{"formula": "MgY2Ag", "sg": "Amm2", "xc": "r²SCAN", "volume [Å³ per atom]": 26.3}
{"formula": "hexagonal tungsten carbide", "case": "-2.4% [1-100] uniaxial strain", "xc": "LDA", "volume [Å³ per atom]": 10.0, "experimental value": "unstrained WC (P-6m2): volume 10.38 Å³/atom (diffraction)"}
{"formula": "Fe2MnPd", "sg": "Fm-3m", "case": "at 20 GPa", "xc": "MS-PBEl", "volume [Å³ per atom]": 11.6}
{"formula": "ZrMo3Se2Te6", "sg": "P3m1", "xc": "BEEF-vdW", "volume [Å³ per atom]": 26.8}